First-principles data

PBEsol predicts that orthorhombic CdSiAsP (I2₁2₁2₁, no. 24) has a mean atomic volume of 22.3 Å3/atom. AM05 gives tetragonal Au₄MnSe₄ (I-42m, no. 121) a mean atomic volume of 23.1 Å3/atom. MS0 predicts that tetragonal YRu₄Si₆ (I-42m, no. 121) has a mean atomic volume of 16.0 Å3/atom. r2SCAN predicts that auricupride (AuCu₃) has a mean atomic volume of 13.0 Å3/atom. As measured, it has a volume of 13.08 Å³/atom (diffraction).